When C40 chromium disilicide is calculated with MS2, the formation enthalpy is -0.17 eV per atom. When it is measured, the formation enthalpy is -100.5 kJ/mol (hexagonal, 298 K).
We ran SCAN on S1 Se1 Zr1 (space group P3m1) and found that its formation enthalpy is -1.67 eV per atom.
We ran rev-vdW-DF2 on Heusler Ru₂HfSn (space group Fm-3m) and found that its formation enthalpy is -0.61 eV per atom.
When C40 tantalum disilicide (space group P6₄22) is calculated with r²SCAN-L, the formation enthalpy is -0.34 eV per atom. Measurements on TaSi2 (P6422) find a formation enthalpy of -27.9 kcal/mol (298 K).
When iridium diselenide (space group Pnma) is calculated with r²SCAN-L, the formation enthalpy is -0.37 eV per atom.
We ran PBE+D3 on cubic Laves phase HfCo₂ and found that its formation enthalpy is -0.39 eV per atom. Measurements on it find a formation enthalpy of -118 kJ/mol (by direct synthesis calorimetry).
When aluminium chloride (space group C2/m) is calculated with r²SCAN+rVV10, the formation enthalpy is -1.86 eV per atom. In the lab, it shows a formation enthalpy of -704.2 kJ/mol (298.15 K).
When Ni12 P7 Yb2 (space group P-6) is calculated with PBEsol, the formation enthalpy is -0.83 eV per atom.
When B19 MoPt is calculated with PET-OMATPES (a learned potential that was trained on r²SCAN), at its own relaxed structure and not DFT's, the formation enthalpy is -0.34 eV per atom.
We ran r2SCAN on half-Heusler HfPdSn (space group F-43m) and found that its formation enthalpy is -0.77 eV per atom.
We ran vdW-DF3-opt2 on La5 Si3 (space group I4/mcm) and found that its formation enthalpy is -0.62 eV per atom.
When zinc-blende copper(I) bromide is calculated with PBE, the formation enthalpy is -0.24 eV per atom. In experiments on it, the formation enthalpy is -104.6 kJ/mol (298 K).
We ran vdW-DF2 on zinc-blende beryllium sulfide and found that its formation enthalpy is -1.25 eV per atom. As measured, it has a formation enthalpy of -55.8 kcal/mol (298 K).
When alpha-beryllium hydride (space group Ibam) is calculated with PBE, the formation enthalpy is -0.05 eV per atom. Measurements on BeH2 (amorphous) find a formation enthalpy of -19 kJ/mol.
We ran optB86b-vdW on calcium carbide (space group I4/mmm) and found that its formation enthalpy is -0.09 eV per atom. When it is measured, the formation enthalpy is -62.7 kJ/mol (298 K).
When clathrate-I Ba₄Au₃Ge₂₀ is calculated with rev-vdW-DF2, the formation enthalpy is -0.35 eV per atom.